tetragonal Ge2SiC in P-4m2, no. 115, (001) in-plane biaxial strain of -1.5% by GFN1-xTB (tight binding) => atomic volume 17.7 A^3/atom
Mg4Te3Se in Cm by PBEsol => longitudinal wave velocity of the polycrystalline aggregate 3.833 km s⁻¹, shear sound speed (polycrystalline) 1.790 km s⁻¹, elastic-constant Debye temperature T_D 190.1 K
cubic ordered In0.75Ga0.25Sb in P-43m, no. 215 by PBEsol (remark: without LO-TO splitting) => highest-frequency Γ mode without LO–TO splitting 194 cm⁻¹
tetragonal VWSi4 in P4/mmm, no. 123 by PBE => density of states within about 0.2 eV of the Fermi energy 0.319 states/eV per atom
3C-silicon carbide, (110) in-plane biaxial strain of +3% by MEAM (force field) => E(ε) − E(0) 25.55 meV per atom, avg. in-plane stress (+ = tension) 12.84 GPa
TaMo in P4/nmm by PBEsol => density of states within about 0.2 eV of the Fermi energy 0.599 states/eV per atom, average electron speed at the Fermi level 7.154 10⁵ m/s, intraband plasma frequency ω_p (isotropic average) 7.617 eV, in-plane Drude plasma frequency 7.771 eV, unscreened plasma frequency along c 7.299 eV, ρ × λ (directional average) 7.099 10⁻¹⁶ Ω m²
L10 AuCu in P4/mmm, at 12 GPa by PBEsol => atomic volume 13.4 A^3/atom [experiment: AuCu (P4/mmm) at ambient pressure: volume 14.39 Å³/atom (diffraction)]
hexagonal Nb3ZrN4 in P-6m2, no. 187 by r2SCAN => density of states within about 0.2 eV of the Fermi energy 0.220 states/eV per atom, Hill shear modulus 193.2 GPa, polycrystalline Young's modulus (Hill) 480.4 GPa, elastic stiffness constant C11 584.0 GPa, elastic stiffness constant C12 194.7 GPa, elastic stiffness constant C13 150.8 GPa
tetragonal YGaN2 in P-4m2, no. 115, (110) in-plane biaxial strain of +0.75% by PBEsol => B_0 135 GPa
B2 IrAl in Pm-3m, no. 221, at a pressure of 5 GPa by PBE (remark: doubtful) => density of states within about 0.2 eV of the Fermi energy 0.271 states/eV per atom
tetragonal Mg4PbGe in P4/mmm, no. 123 by LDA => atomic volume 23.0 A^3/atom
hexagonal zinc telluride in P6_3mc, no. 186, at a pressure of 6 GPa by r2SCAN => electron effective mass m* 0.20 m0 [experiment: ZnTe (cubic (Td), F-43m) at ambient pressure: electron mass 0.12 m_e (single crystal)]
hexagonal-diamond Ge in P63/mmc by PET-OMAD-S (machine-learned potential) => atomic volume 22.8 A^3/atom [experiment: Ge (Fd-3m): volume 22.64 Å³/atom (298 K, diffraction)]
Pt in Fm-3m by PBE => B_0 251 GPa [experiment: bulk modulus 278.3 GPa (298 K, isothermal)]
AlB2-type zirconium diboride, at a pressure of 5 GPa by r2SCAN => atomic volume 10.1 A^3/atom [experiment: ZrB2 (P6/mmm) at ambient pressure: volume 10.18 Å³/atom (diffraction)]
InAlN2 in R3m by PET-OMAD-S (machine-learned potential) => atomic volume 12.9 A^3/atom
trigonal ordered ZnS0.5Te0.5 in P3m1, no. 156 by GLLB-SC => calculated direct gap E_g,dir 0.811 eV
bcc rubidium by r2SCAN => resistivity ρ at 300 K 5.0 μΩ-cm [experiment: resistivity 13.1 μΩ cm (bcc, 298 K)]
tetragonal Ag2AlGaTe4 in I-4, no. 82 by HSE06@PBE => calculated VBM–CBM gap 1.52 eV
2H-germanium carbide, at a pressure of 1.5 GPa by GFN1-xTB (tight binding) => hole effective mass (harmonic mean over directions) 0.589 m0
tetragonal CsS2 in I4/mmm, no. 139 by r2SCAN => mass per unit volume 3.071 g/cm3, average nearest-neighbour interatomic distance 2.461 Å, unit cell dimension a 4.925 Å, unit cell dimension c 8.785 Å, average first-shell bond length around the S site 1.993 Å
RbICl2 in R-3m by r2SCAN => atomic volume 33.6 A^3/atom
tetragonal ordered Li2Se0.5S0.5 in P4/mmm, no. 123 by PBE => atomic volume 16.8 A^3/atom
LiBSiO4 in I-4, +1.6% biaxial strain in the (001) plane by PBEsol+D3(BJ) => calculated direct gap E_g,dir 6.878 eV
rhombohedral NaInSe2 in R-3m, no. 166, at a pressure of 1 GPa by LDA => atomic volume 22.7 A^3/atom [experiment: NaInSe2 (R-3m) at ambient pressure: volume 23.79 Å³/atom (diffraction)]
ThCr2Si2-type BaRu2As2 in I4/mmm, no. 139 by WC => density of states within about 0.2 eV of the Fermi energy 0.365 states/eV per atom
NaCl-type calcium selenide, (001) in-plane biaxial strain of +1.2% by SevenNet-0 (machine-learned potential) => atomic volume 27.0 A^3/atom
cubic ordered AlAs0.75P0.25 in P-43m, no. 215 by PET-OMat-S (machine-learned potential) => formation energy per atom -0.51 eV/atom
cubic molybdenum (Mo) in Im-3m, no. 229, +1.6% biaxial strain parallel to (001), zero out-of-plane strain by PBEsol => phonon resistivity ρ_ph perpendicular to c at room temperature 6.093 μΩ-cm, 300 K lattice-scattering resistivity along c 6.000 μΩ-cm, λ 0.451, electron mean free path at room temperature 11.68 nm [experiment: unstrained Mo (Im-3m): resistivity 5.4 μΩ cm (298 K), resistivity 5.2 μΩ cm (bulk); unstrained Mo (bcc, Im-3m): electron–phonon coupling constant 0.41]
trigonal GaAlBAs3 in P3m1, no. 156, (11-20) in-plane biaxial strain of +1% by GW (G0W0@PBE) => calculated VBM–CBM gap 0.76 eV
Nb2CN in P-6m2, on the lattice of Zr2CN by PBE => density of states within about 0.2 eV of the Fermi energy 0.486 states/eV per atom
trigonal SrAl2Ge2 in P-3m1, no. 164 by MACE-MPA-0 (machine-learned potential) => atomic volume 23.4 A^3/atom